Formula  Space group  Functional  Remark  Enthalpy of formation [eV atom⁻¹]  experiment
potassium silver gold oxide K6AgAuO2  P-6m2  DFT-PBEsol  -  -0.59  -
BaCu2S2  P-3m1  DFT-PBEsol  -  -0.94  -
Pb2FeNbO6  Fm-3m  WC  not the ground state; doubtful: it includes the strain energy of another functional's geometry  -1.73  -
La-Pd-Al compound LaPd2Al  R-3m  PET-OMat-S (machine-learned potential)  -  -0.89  -
hafnium titanium tin selenide Hf2TiSnSe8  C2/m  r²SCAN+D3(BJ)  -  -1.18  -
Sc-Pt-Sn compound ScPt2Sn  P4/mmm  SCAN  -  -0.95  -
NiB  Pnma  DFT (r2SCAN)  -  -0.24  NiB (Cmcm): formation enthalpy -46 kJ/mol (quoted from thermochemical reference data)
Co-Au-Sn compound CoAuSn4  P4/mmm  DFT (LDA)  -  -0.15  -